Task: estimate the DFT-r2SCAN result for As2Nb [C2/m] (started as C2/m).
Answer: lattice parameter a 9.370 angstrom, b-axis length 3.415 angstrom, lattice constant c 7.836 angstrom, mass density 7.386 g/cm^3, mean nearest-neighbour (NN) spacing 2.609 angstrom and lattice angle β of the conventional cell 119.5 °
Experiment gives it a = 9.402, b = 3.395, c = 7.821 Å (powder X-ray diffraction, on the paper's own axes) and a density of 7.41 g/cm³ (monoclinic).

Task: estimate the DFT-r2SCAN result for Pd3Pt3W2 [C222].
Answer: mass density 17.57 g/cm^3, mean nearest-neighbour (NN) spacing 2.736 angstrom, lattice parameter a 5.481 angstrom, b-axis length 7.995 angstrom, lattice constant c 5.488 angstrom and ⟨d⟩ from the W site to its 12 NNs 2.771 angstrom

Task: estimate the AM05 result for PtSrTl6 [P4/mmm].
Answer: DOS within ~0.2 eV of EF 0.385 states/eV per atom

Task: estimate the DFT-r2SCAN result for In3Ga2AlP6 [Pm] (at 6 GPa).
Answer: lattice parameter a 5.562 angstrom, b-axis length 3.915 angstrom, lattice constant c 11.79 angstrom, mass density 4.506 g/cm^3, mean nearest-neighbour (NN) spacing 2.357 angstrom and min. In–1NN distance 2.472 angstrom

Task: estimate the PET-MAD-S 1.6 (machine-learned potential) result for Ag2HgS2SnTe2 [Fmm2].
Answer: atomic volume 29.1 Å3/atom

Task: estimate the HISS result for Nb2Mn3Au [P63/mmc] (remark: doubtful: it relaxed to a cell whose proportions differ from the given one's by over 8%).
Answer: atomic volume 14.1 Å3/atom

Q: What does DFT-r2SCAN give for GaNi3 [I4/mmm]?
A: The DOS within ~0.2 eV of EF is 1.291 states/eV per atom and the average Fermi velocity is 1.835 10⁵ m/s.

Q: What does SevenNet-0 (machine-learned potential) give for SnTi3 [Pm-3m] (+0.8% biaxial strain in the (001) plane)?
A: The total energy per atom referenced to zero strain is 0.468 meV/atom and the avg. in-plane stress (+ = tension) is 0.512 GPa.

Q: What does r2SCAN-L give for NbMo3Se7Te [P3m1] (-1% biaxial strain in the (0001) plane)?
A: The DOS within ~0.4 eV of EF is 0.292 states/eV per atom.

Task: estimate the r2SCAN+rVV10 result for CSe2 [Cmce].
Answer: calculated band gap Eg 2.02 eV

Q: What does OFR2 give for Li2PtAl [F-43m]?
A: The DOS within ~0.2 eV of EF is 0.340 states/eV per atom and the average Fermi velocity is 8.624 10⁵ m/s.

Q: What does DFT-r2SCAN give for InN6Sc4Y [P2/m]?
A: The mass density is 5.303 g/cm^3, the mean nearest-neighbour (NN) spacing is 2.275 angstrom, the lattice parameter a is 5.617 angstrom, the b-axis length is 3.261 angstrom, the lattice constant c is 7.995 angstrom and the lattice angle β of the conventional cell is 90.30 °.

Q: What does PBEsol+SOC give for CoFe3Si4 [R3]?
A: The magnetic moment is 0.20 Bohr magnetons per atom.

Task: estimate the PET-OMAD-S (machine-learned potential) result for C3NbTa5 [P31m].
Answer: minimum optical phonon frequency ω_min at the Γ point (imaginary modes negative) 122.8 1/cm

Task: estimate the DFT-PBEsol result for Hf2TiCr3C2 [P3m1].
Answer: lattice parameter a 2.921 angstrom, lattice constant c 14.02 angstrom, mass density 9.376 g/cm^3 and mean nearest-neighbour (NN) spacing 2.219 angstrom

Q: What does AM05 give for Ru6Si5Zr [Cmmm]?
A: The DOS within ~0.4 eV of EF is 0.293 states/eV per atom.

Q: What does PET-OMAD-S (machine-learned potential) give for Mg2S7Zn5 [R3m]?
A: The elastic stiffness c44 is 20.14 GPa, the ν (Hill average) is 0.328, the speed of sound (longitudinal, polycrystalline) is 5.428 km s⁻¹, the shear sound speed (polycrystalline) is 2.745 km s⁻¹ and the Debye temperature from elastic constants is 336.9 K.

Q: What does DFT-r2SCAN give for BaF6Ir [R-3m] (+3% uniaxial strain along [11-20], other dimensions held) (remark: doubtful)?
A: The calculated band gap Eg is 0.00 eV.

Q: What does AM05 give for Co2Ag2Ru [I4mm]?
A: The DOS within ~0.2 eV of EF is 1.218 states/eV per atom, the degree of spin polarisation around EF is -41.53 % and the largest local magnetic moment (spin contribution) is 1.663 Bohr magnetons.

Task: estimate the GFN1-xTB (tight binding) result for NiCo3Si8 [Cmmm] (-1.6% biaxial strain in the (001) plane).
Answer: total energy per atom referenced to zero strain 4.382 meV/atom and avg. in-plane stress (+ = tension) -3.606 GPa

Q: What does MACE-MPA-0 (machine-learned potential) give for AlHf2Zn [Amm2]?
A: The GH is 63.01 GPa, the E_Hill is 159.4 GPa, the total energy with respect to the Pmmm structure is -38.13 meV/atom, the ν (Hill average) is 0.265, the speed of sound (longitudinal, polycrystalline) is 4.419 km s⁻¹ and the shear sound speed (polycrystalline) is 2.498 km s⁻¹.

Task: estimate the PET-OMat-S (machine-learned potential) result for CaFeOTe [P2_1/m] (-1% biaxial strain in the (001) plane).
Answer: total energy per atom referenced to zero strain 2.019 meV/atom and avg. in-plane stress (+ = tension) -1.567 GPa

Q: What does r2SCAN+D3(BJ) give for C2H8ClN5O [P-1] (-4.5% uniaxial strain along [001])?
A: The calculated Eg^dir is 4.863 eV.

Q: What does DFT-HSE06 give for ordered Rb0.5Na2.5As [Immm] (-1% biaxial strain in the (010) plane)?
A: The maximum distance from Rb to its first-shell neighbors is 3.787 angstrom and the strain component in the direction normal to (010) is 0.325 %.